* TaFe6Ga (P4/mmm): r2SCAN meta-GGA mean density of states in a window of roughly ±0.2 eV centred on E_F 0.420 states/eV per atom, spin polarisation of the electronic states near the Fermi level -53.05 %, maximum site-projected spin moment 2.365 Bohr magnetons
* Nb2NiBi (P21/m), biaxially strained by -0.5% in the (010) plane: DFT (PBEsol) mean density of states in a window of roughly ±0.2 eV centred on E_F 0.831 states/eV per atom, energy difference ΔE with respect to the unstrained lattice 0.217 meV/atom, average of the two in-plane principal stresses (tension taken as positive) -0.450 GPa
* Ca6SnSiO2 (P4/mmm): r2SCAN meta-GGA average volume per atom 22 Å^3/atom
* Ni3Cu3Ga2 (Pmmm), biaxially strained by +3% in the (010) plane: HSE06 hybrid DFT calculated electronic band gap 0.0 eV
* HfMoSi3C5 (P3m1): HSE06 hybrid DFT calculated electronic band gap 0.0 eV
* TiAu2 (I4/mmm), biaxially strained by -1.5% in the (110) plane: AM05 (remark: doubtful: the smearing may have much effect on the result) mean density of states in a window of roughly ±0.2 eV centred on E_F 0.707 states/eV per atom, maximum site-projected spin moment 0.047 Bohr magnetons
* GeTi2C2Sn (I-4m2), constrained to the GeSi2C2Sn lattice: HSE06 hybrid DFT mean density of states in a window of roughly ±0.2 eV centred on E_F 0.127 states/eV per atom
* BaNb3O8 (C2/m): r2SCAN meta-GGA mean density of states in a window of roughly ±0.4 eV centred on E_F 0.417 states/eV per atom
* Sr4Zn (I4/mmm), +2.4% biaxial strain in the (100) plane: HSE06 hybrid DFT mean density of states in a window of roughly ±0.2 eV centred on E_F 1.052 states/eV per atom, energy difference ΔE with respect to the unstrained lattice 5.499 meV/atom, average of the two in-plane principal stresses (tension taken as positive) 0.738 GPa
* Nb2Fe3Sn2 (R3m): AM05 electron band mass 0.36 mₑ
* Rb4In4As3P (P1): DFT (PBEsol) E_f -0.4 eV per atom
* Cr3Si-type V3Ge, uniaxial [110] strain of +1%: PET-OMAD-S (machine-learned potential) average volume per atom 13 Å^3/atom; vs measured: unstrained V3Ge (Pm-3n): volume = 13.69 Å³/atom (diffraction)